{"compound": "Ca2WO5", "space_group": "C2/c", "method": "GGA-PBEsol", "hole effective mass mh* harmonically averaged over directions [mₑ]": 2.087, "shear modulus (VRH average) [GPa]": 59.56, "Young's modulus E in the Hill approximation [GPa]": 148.1, "ω_max(Γ) of the simulation cell [1/cm]": 896.7, "Hill-averaged Poisson ratio": 0.243, "isotropic aggregate VP [km s⁻¹]": 5.655}
{"compound": "B1 AlN", "system": "(001)-plane biaxial strain: -3.6%", "method": "r²SCAN", "mean atomic volume [Å³ per atom]": 7.9, "experimental value": "unstrained AlN (P63mc): volume 10.43 Å³/atom (diffraction)"}
{"compound": "GaAlO2", "space_group": "R-3m", "method": "GGA-PBEsol", "remark": "without LO-TO splitting", "ω_max(Γ) [1/cm]": 698}
{"compound": "Pb4HgTeSe4", "space_group": "I4/m", "method": "r²SCAN", "enthalpy of formation [eV atom⁻¹]": -0.51}
{"compound": "Pb2CdSnTe4", "space_group": "P4mm", "system": "-2.4% biaxial strain in the (110) plane", "method": "r²SCAN", "mean atomic volume [Å³ per atom]": 31.3}
{"compound": "Hg2GeSiAs4", "space_group": "I-4", "system": "+1% axial strain in the [001] direction", "method": "HSE", "strain energy [meV atom⁻¹]": 0.423, "axial stress under uniaxial loading (tensile positive) [GPa]": 0.571}
{"compound": "Ca2MgAsSb", "space_group": "Cmc21", "system": "under 6 GPa", "method": "TASK", "calculated band gap [eV]": 1.75}
{"compound": "SnSi4Ge2C", "space_group": "Cm", "system": "(001)-plane biaxial strain: -3%", "method": "PET-OMat-S (machine-learned potential)", "lowest ω_opt(Γ) (< 0 if imaginary) [1/cm]": 47.97}
{"compound": "LaY3O4F4", "space_group": "I4mm", "method": "SCAN+rVV10", "enthalpy of formation [eV atom⁻¹]": -4.29}
{"compound": "rock-salt CdS", "space_group": "Fm-3m", "method": "HSE", "mean atomic volume [Å³ per atom]": 20.3, "experimental value": "CdS (F-43m): volume 24.81 Å³/atom (diffraction)"}
{"compound": "KRbNaInF6", "space_group": "F-43m", "method": "GGA-PBEsol", "lowest ω_opt(Γ) (< 0 if imaginary) [1/cm]": -65.54}
{"compound": "AgLi2PS4", "space_group": "I-42m", "system": "+4.5% [100]/[001] shear strain", "method": "HLE17", "calculated minimum direct band gap [eV]": 3.231}